DFT results

At the DFT-PBEsol level, CdZnGe2O6 (R3) shows a CBM effective mass of 0.21 m₀.

At the SevenNet-l3i5 (machine-learned potential) level, AlGaO3 (R3c, rhombohedral) shows a cell volume per atom of 9 Å³/atom.

According to optB88-vdW, CaSrHf2O6 (P4/mmm, tetragonal) (under 5 GPa) has a cell volume per atom of 13 Å³/atom.

According to PBEsol+SOC, Ga4PAs3 (Amm2, orthorhombic) has a direction-averaged hole mass m_h (harmonic mean) of 0.106 m₀.

According to DFT-PBE, ZrTiTa2Si4 (Pmm2, orthorhombic) has a cell volume per atom of 16 Å³/atom.

According to DFT-PBEsol, MgZn3S2Se2 (P3m1, trigonal) has a min. optical phonon freq. at Γ (imag. as negative) of 43.35 1/cm.

In the lab, AlN (P63mc) shows a band gap of 6.2 eV (wurtzite, 298 K). According to DFT-PBE, aluminum nitride (AlN) has a computed electronic band gap of 4.0 eV.

In experiments on unstrained AgCl (Fm-3m), the volume is 21.33 Å³/atom (diffraction). According to GFN1-xTB (tight binding), chlorargyrite (silver chloride) (+0.8% uniaxial deformation along [001]) has a cell volume per atom of 22 Å³/atom.

According to revTPSS, ZrSi3O8 (P3m1) (on the lattice of GeSi3O8) has a computed electronic band gap of 5.0 eV.

At the AM05 level, V3Mn3Sn2 (Pm, monoclinic) (under 5 GPa) shows a magnetization M of 0.4 μ_B/atom.

At the DFT-PBE level, GeSi11 (Pmm2, orthorhombic) shows a cell volume per atom of 21 Å³/atom.

According to LAK, Ti3TaIrCu5 (Amm2, orthorhombic) (under 8 GPa) has a DOS near E_F (about ±0.2 eV) of 0.423 states/eV per atom.

According to PET-OMat-S (machine-learned potential), IrPt3Si4 (Pm, monoclinic) has a formation energy of -0.7 eV per atom.

At the DFT-r2SCAN level, Ta2VC3 (Immm) (-1.2% biaxial strain in the (001) plane) shows a DOS near E_F (about ±0.2 eV) of 0.410 states/eV per atom, an E_strain of 6.667 meV per atom and an average in-plane normal stress (+ tensile, − compressive) of -8.566 GPa.

According to GFN1-xTB (tight binding), GeSi6C (Pm, monoclinic) has a cell volume per atom of 19 Å³/atom.

At the DFT-PBE level, PbZnTe2 (I4/mcm, tetragonal) (under 2 GPa) shows a cell volume per atom of 28 Å³/atom.

At the WC level, GdPt4In (F-43m, cubic) shows a DOS near E_F (about ±0.2 eV) of 0.567 states/eV per atom, a spin polarisation of the electronic states near the Fermi level of -1.42 % and a highest spin magnetic moment among all atomic sites of 6.904 μ_B.

Measurements on Ni20B6Sn3 (Fm-3m) find a volume of 10.26 Å³/atom (diffraction). At the DFT-PBE level, Ni20B6Sn3 (Fm-3m, cubic) shows a cell volume per atom of 10 Å³/atom.

According to DFT-r2SCAN, Cr2Tl (I4/mmm, tetragonal) ([001] axis strained by +1.5%, remaining dimensions unchanged) has a min. optical phonon freq. at Γ (imag. as negative) of 117.2 1/cm.

According to DFT (LDA), VMoN2 (P3m1, trigonal) has a formation energy of -1.2 eV per atom.

At the PBE+D3(BJ) level, VSnS4 (P3m1) shows a crystallographic density D_x of 4.144 g cm⁻³, an average nearest-neighbour interatomic distance of 2.470 Å, a cell parameter a of 3.473 Å, a lattice constant c of 11.43 Å and an average of the 3 shortest interatomic distances from the S site of 2.470 Å.

According to DFT-PBEsol, Bi2TiAlO6 (P4/mmm, tetragonal) has a cell volume per atom of 11 Å³/atom.

Experiment gives Ga0.75Al0.25As (alloy, F-43m) a band gap of 1.81 eV (film, 300 K, direct, reflectivity). According to DFT-HSE06, luzonite Ga3AlAs4 (P-43m, cubic) (under 2 GPa) has a computed lowest direct band-gap energy E_dir of 1.891 eV.

According to GFN1-xTB (tight binding), Al3PAs2 (Imm2, orthorhombic) has a cell volume per atom of 22 Å³/atom.

In the lab, YVO4 (I41/amd) shows a refractive index of 1.98 (zircon type, at 589 nm, synthetic) and a size of the birefringence of 0.23 (tetragonal, single crystal, at 589 nm). According to DFT-PBEsol, yttrium orthovanadate (YVO4) (I4_1/amd, tetragonal) has a min. optical phonon freq. at Γ (imag. as negative) of 87.94 1/cm, an average ε_∞ of 4.319, a directionally averaged long-wavelength refractive index of 2.078 and a n_e − n_o of 0.210.

According to DFT-PBEsol, ZrSi2O6 (C222) has a cell volume per atom of 17 Å³/atom.

According to PET-OMat-S (machine-learned potential), Ge3C (R3m, rhombohedral) has a cell volume per atom of 18 Å³/atom.

According to DFT-r2SCAN, Na3TaO8 (I-42m) has a crystallographic density D_x of 4.301 g cm⁻³, an average nearest-neighbour interatomic distance of 1.763 Å, a cell parameter a of 6.158 Å, a lattice constant c of 7.695 Å and an average distance from the Na site to its first coordination shell of 2.678 Å.

At the DFT (LDA) level, SnCO4 (C2, monoclinic) shows a formation energy of -1.4 eV per atom.

According to DFT-PBE, Ta3Mo2C5 (Immm, orthorhombic) has a maximum distance from Ta to its first-shell neighbors of 2.220 Å.

According to MACE-MPA-0 (machine-learned potential), La2YAl3O9 (P4/mmm, tetragonal) has a G_H of 123.6 GPa, an E_VRH of 306.4 GPa, an elastic stiffness coefficient c11 of 333.4 GPa, an elastic stiffness coefficient c12 of 129.5 GPa, an elastic stiffness coefficient c13 of 126.0 GPa and an elastic stiffness coefficient c33 of 336.7 GPa.

At the DFT (LDA) level, europium digermanide (EuGe2) (P6/mmm, hexagonal) (biaxially strained by +2% in the (0001) plane) shows a magnetization M of 2.3 μ_B/atom.